* trigonal Na₂PtBr₆ [P3̄]: r²SCAN+rVV10 density 4.49 g/cm³, cohesive energy 2.90 eV/atom
* monoclinic TlSiH₂Br [P2₁/m]: r²SCAN+rVV10 volume 22.9 Å³ per atom
* trigonal SrCa₂Bi₂ [P3̄m1]: r²SCAN+rVV10 energy of formation -1.09 eV per atom
* K3NaBe2F8 [P-3m1]: HSE computed least direct gap 9.49 eV
* SnBrF [Ama2]: G0W0 with spin-orbit coupling computed band gap 4.61 eV
* tetragonal K₂ZnSn₂Se₆ [P4/ncc]: r²SCAN+rVV10 volume 29.5 Å³ per atom [measured: volume = 29.55 Å³/atom (293 K, diffraction)]
* orthorhombic LiMoO₂(AsO₄) [Pna2₁]: an independent-particle absorption spectrum (r²SCAN, shifted to HSE06's gap) birefringence at 589 nm 0.126, refractive index at 589 nm 1.92, computed height of the onset of absorption above the band gap 0.15 eV
* hexagonal Li₂Ca₃N₆ [P6₃/mcm]: r²SCAN+rVV10 volume 12.2 Å³ per atom
* defect chalcopyrite Hg₂SnSe₄: HSE energy of formation -0.35 eV per atom
* ScRh2B2C [I4/mmm]: r²SCAN density 6.71 g/cm³, energy above competing phases 124 meV/atom, cohesive energy 6.34 eV/atom, states at Fermi level 0.34 per eV per atom
* rhombohedral P₃NSe₃ [R3]: r²SCAN+rVV10 net moment 0.00 μB per atom
* Rb2Hg3Se4 [P-1]: r²SCAN+rVV10 mean electron mass 0.22 electron masses
* PbS [P63/mmc]: HSE computed band gap 0.30 eV [measured: PbS (Fm-3m): band gap = 0.41 eV (powder, diffuse reflectance)]
* tetragonal AgInSiTe₄ [I4̄]: DD-RSH-CAM with spin-orbit coupling computed excess of the least direct gap over the band gap by DD-RSH-CAM 0.00 eV
* trigonal Ba₃SeS₂ [P3̄m1]: a calculation of effective masses (r²SCAN on HSE06's structure, without spin-orbit coupling) mean hole mass 1.13 mₑ, density-of-states mass of the electrons 1.08 mₑ, electron mass in the lightest direction 0.44 mₑ, electron mass in the heaviest direction 0.45 mₑ, electrons' distance to the next band at their edge 2.01 eV, density-of-states mass of the holes 2.13 mₑ
* orthorhombic Na₂CuP [Cmcm]: r²SCAN+rVV10 hole mass in the heaviest direction 1.50 mₑ, holes' distance to the next band at their edge 0.27 eV, electrons' least distance to the next band, among the states near their edge 0.10 eV, holes' least distance to the next band, among the states near their edge 0.06 eV, distance from the electrons' edge to the other spin's 0.00 eV, distance from the holes' edge to the other spin's 0.00 eV
* CuGe2N3 [Cmc21]: a calculation of effective masses (r²SCAN on HSE06's structure, without spin-orbit coupling) mean hole mass 6.33 mₑ, density-of-states mass of the electrons 0.20 mₑ, electron mass in the lightest direction 0.15 mₑ, electron mass in the heaviest direction 0.26 mₑ, electrons' distance to the next band at their edge 2.42 eV, density-of-states mass of the holes 10.53 mₑ
* triclinic SbPS₄ [P1̄]: r²SCAN+D4 net moment 0.00 μB per atom
* orthorhombic Mg₂TaN₃ [Cmc2₁]: r²SCAN (remark: without LO-TO splitting) top optical phonon 861 cm⁻¹
* tetragonal Ag₂AlBS₄ [I4̄2m]: r²SCAN highest vibration at Γ, without the longitudinal shift 641 cm⁻¹, frequency of the strongest infrared line 409 cm⁻¹, share of the strongest infrared line in the strength of all 36 %, strength of the strongest infrared line 1160 km/mol per formula unit, strength per volume of all the infrared lines 21.41 km/mol per Å³
* hexagonal La₃TiSb₅ [P6₃/mcm]: r²SCAN+rVV10 net moment 0.00 μB per atom
* coloradoite (HgTe): r²SCAN+rVV10 plasmonic quality −ε1/ε2 at 800 nm 0.00
* cubic ThRh₂Pb [Fm3̄m]: GGA-PBEsol energy of formation -0.48 eV per atom
* tetragonal Ra₂ZnN₂ [I4/mmm]: r²SCAN+rVV10 electron mass in the lightest direction 0.42 mₑ, electron mass in the heaviest direction 1.24 mₑ, density-of-states mass of the electrons 1.79 mₑ, electrons' distance to the next band at their edge 0.79 eV, electrons' least distance to the next band, among the states near their edge 0.67 eV, distance from the electrons' edge to the other spin's 0.00 eV